LaOs2Al2B (P4/mmm): theory against experiment

Lattice constant c. Measurements give 5.634 Å (single crystal). Calculations give 5.653 Å with r²SCAN and 5.605 Å with GGA-PBEsol.

Lattice constant a. Experiment gives 4.207 Å (single crystal). Calculations give 4.231 Å with r²SCAN and 4.208 Å with GGA-PBEsol.